Calculated properties

Task: estimate the PBEsol result for InGaSSe₂ in Cc.
Answer: volume 25 Å³/atom

Q: What does LDA give for IBr in P2₁/c?
A: The volume is 32 Å³/atom.

Q: What does PBEsol give for rubidium iron selenide (RbFeSe₂) in C2/c (biaxially strained by +1.6% in the (010) plane)?
A: The volume is 28 Å³/atom.

Q: What does LDA give for YNi4Ge in Cmmm?
A: The volume is 13 Å³/atom.

Q: What does MACE-MPA-0 (machine-learned potential) give for In₅GaN₅As in P3m1?
A: The volume is 17 Å³/atom.

Q: What does BLYP give for BaSrCdTeO₆ in Cm?
A: The volume is 15 Å³/atom.

Task: estimate the HSE06 result for magnesium selenide (MgSe) in P4₂/mnm.
Answer: volume 28 Å³/atom

Q: What does HSEsol+SOC give for indium tin antimonide (InSnSb) in P6₃mc (+1.2% strain applied along the [0001] axis)?
A: The volume is 29 Å³/atom.

Task: estimate the optPBE-vdW result for GeSe₂ in P6₃mc (biaxially strained by -4.5% in the (0001) plane).
Answer: volume 23 Å³/atom

Task: estimate the LDA result for SiCO4 in C2221.
Answer: volume 10 Å³/atom

Q: What does PET-OMat-S+D3(BJ) (machine-learned potential) give for gray Se (biaxially strained by +1.5% in the (0001) plane)?
A: The volume is 26 Å³/atom.
As measured, unstrained Se (P3221) has a volume of 27.10 Å³/atom (diffraction).

Q: What does SevenNet-0 (machine-learned potential) give for titanium iridium boride (Ti₂IrB₂) in P4/mbm (remark: doubtful: it relaxed to a cell whose proportions differ from the given one's by over 8%)?
A: The volume is 11 Å³/atom.

Q: What does GAM give for La₂Zn₂AsSbO₂ in P4mm (biaxially strained by +1.6% in the (001) plane)?
A: The volume is 22 Å³/atom.

Task: estimate the r²SCAN result for V₂Pd intermetallic in P4/nmm (P = 2 GPa).
Answer: volume 14 Å³/atom

Task: estimate the HSE06 result for ordered Mg₀.₂₅Cd₀.₇₅O in P-43m (+0.75% strain applied along the [110] axis).
Answer: volume 15 Å³/atom

Task: estimate the BEEF-vdW result for FeAu₇ intermetallic in Fm-3m (remark: not the ground state).
Answer: volume 18 Å³/atom